crystal, symmetry, system, method, average volume per atom [Å³ per atom], experimental value
Hf2Mn3Si, P63/mmc, -, DFT-r2SCAN, 15, -
Ni₂ReTa₂, "I4/mmm, tetragonal", -, DFT-PBE, 15, -
RbMgSb, P4/nmm, -, r2SCAN+rVV10, 33, -
LiLuO₂, "R-3m, rhombohedral", -, DFT-r2SCAN, 12, -
C₆Cl₁₀N₄, "P-1, triclinic", -, r2SCAN+rVV10, 21, -
CNV₂, "R-3m, rhombohedral", -, DFT-r2SCAN, 9, -
Na₃NbO₁₆Ti₆, "P2₁/m, monoclinic", -, r2SCAN+rVV10, 13, -
Bi₂O₂PdS₂, "Immm, orthorhombic", -, DFT-HSE06, 18, -
BiCsP₂S₆, "P-1, triclinic", -, r2SCAN+rVV10, 27, -
Ga₄NiS₄Si, "I-4, tetragonal", -, DFT-r2SCAN, 19, -
scandium(III) fluoride (ScF₃), "P6/mmm, hexagonal", -, PBE0, 18, "volume 17.69 Å³/atom (305 K, diffraction)"
BaHfLi₂O₈Si₂, "P312, trigonal", -, DFT-HSE06, 12, -
AuYbZn, "P6₃/mmc, hexagonal", -, DFT-PBE, 22, -
PbRbSm, "Pnma, orthorhombic", -, DFT-r2SCAN, 39, -
AlTaO4, Cmmm, -, DFT-PBE, 11, AlTaO4 (C2/m): volume 11.73 Å³/atom (diffraction)
FSiY, "Cmcm, orthorhombic", -, DFT-r2SCAN, 17, -
LiIrO3, C2/c, -, DFT-r2SCAN, 12, -
CsRh₂Te₆Zn, "P-31m, trigonal", -, DFT-r2SCAN, 36, -
CaMgP₂Se₆, "R-3, rhombohedral", -, r2SCAN+rVV10, 25, -
B₄EuF₂O₆, "P-3, trigonal", -, DFT-r2SCAN, 10, -
lutetium orthoborate (LuBO₃), "Cm, monoclinic", -, DFT-r2SCAN, 10, LuBO3 (R-3c): volume 11.31 Å³/atom (diffraction)
Ni3Si2O5(OH)4, P31m, -, r2SCAN+U+rVV10, 10, -
tetragonal tungsten bronze K₃O₁₅W₅, -, -, DFT-r2SCAN, 13, -
Ba₃O₉Sc₄, "R-3, rhombohedral", -, DFT-PBE, 15, -
Hf₄InS₈, "F-43m, cubic", -, DFT-PBE, 23, -
FeInO₃, "R3m, rhombohedral", -, r2SCAN+U, 12, "FeInO3 (P63/mmc): volume 11.67 Å³/atom (296 K, diffraction)"
O₁₂Sn₃Sr₄V, "P1, triclinic", -, r2SCAN+U, 13, -
Cu₃MnSe₄, "P-43m, cubic", -, r2SCAN+rVV10, 21, -
pyrite-type platinum dibismuthide, "Pa-3, cubic", -, DFT-r2SCAN, 26, volume 25.09 Å³/atom (diffraction)
CrCsMnSe₂, "I-4m2, tetragonal", -, DFT-r2SCAN, 27, -
Lu3NiC4, Immm, -, DFT-r2SCAN, 12, -
CeFe2B2C, I4/mmm, no spin, DFT-r2SCAN, 11, -